GGA-PBEsol predicts that Hg (P6/mmm) has an average volume per atom of 24.5 A^3/atom. Experimentally, Hg (P21/c) has a volume of 45.13 Å³/atom (diffraction). r2SCAN+D4 predicts that Al₂PAs (R3m) (+3% [0001] uniaxial strain) has an average volume per atom of 21.8 A^3/atom. PET-OMAD-S (machine-learned potential) predicts that Au₃Ga (Pm3̄m) has an average volume per atom of 16.7 A^3/atom. GGA-PBEsol predicts that BaSrNBr (R3m) has an average volume per atom of 26.2 A^3/atom. r²SCAN predicts that GeSi₇C₈ (P3m1) has an average volume per atom of 10.5 A^3/atom. CHGNet 0.3.0 (machine-learned potential) predicts that CuAsTe₂ (R3m) (at p = 4 GPa) has an average volume per atom of 23.2 A^3/atom. r²SCAN gives Cd₅ZnO₆ (P2/m) an average volume per atom of 12.6 A^3/atom. Tersoff (force field) predicts that Ge₅Si₃ (P3m1) (at p = 2 GPa) has an average volume per atom of 21.1 A^3/atom. SevenNet-0 (machine-learned potential) gives W₅Ge₃ (P6₃/mcm) ((101̄0) in-plane biaxial strain of -0.5%) an average volume per atom of 15.7 A^3/atom. GGA-PBE predicts that ZrNbN2 (P4/mmm) has an average volume per atom of 11.4 A^3/atom. GGA-PBEsol gives Na₄Cr₄PAs₃ (Pmm2) (+2.4% [001] uniaxial strain) an average volume per atom of 18.6 A^3/atom. LDA predicts that WMo2 (P-3m1) (-1% biaxial strain in the (0001) plane) has an average volume per atom of 15.0 A^3/atom.